{"compound": "SiC", "space_group": "Imm2", "system": "+3% biaxial strain in the (001) plane", "method": "SCAN0", "calculated band gap Eg [eV]": 1.86, "expt.": "unstrained SiC (phase not stated): band gap = 2.3 eV (298 K, one of two polymorphs)"}
{"compound": "Ru2Rh", "space_group": "C2/c", "method": "HSE06", "calculated band gap Eg [eV]": 0.00}
{"compound": "PbPO2Br", "space_group": "I4mm", "method": "HSE12s", "calculated band gap Eg [eV]": 1.44}
{"compound": "Hg3MgZn3Se7", "space_group": "P1", "method": "HSE06", "calculated band gap Eg [eV]": 1.30}
{"compound": "WMoSn", "space_group": "I4/mmm", "system": "-0.5% biaxial strain in the (001) plane", "method": "HSE06", "calculated band gap Eg [eV]": 0.00}
{"compound": "ZrSi7", "space_group": "Fm-3m", "system": "on the lattice of ZrAl7", "method": "PBEsol", "calculated band gap Eg [eV]": 0.00}
{"compound": "WC-type MoP", "system": "+2.4% shear strain between [11-20] and [0001]", "method": "rSCAN", "calculated band gap Eg [eV]": 0.00, "expt.": "unstrained MoP (P-6m2): band gap = 0 eV (a metal, no gap)"}
{"compound": "FeRhCoSi", "space_group": "F-43m", "system": "-2% uniaxial strain along [001]", "method": "HSE06", "calculated band gap Eg [eV]": 0.00}
{"compound": "antiperovskite Sc3InN", "space_group": "Pm-3m", "method": "TM", "calculated band gap Eg [eV]": 0.00}
{"compound": "BeHgMg2Se4", "space_group": "R3m", "method": "MN15-L", "calculated band gap Eg [eV]": 1.43}
{"compound": "Ta4ZrRh", "space_group": "P4/mmm", "method": "TM", "calculated band gap Eg [eV]": 0.00}
{"compound": "Sb2Se3S", "space_group": "Cm", "method": "HSE06+D3(BJ)", "calculated band gap Eg [eV]": 1.32}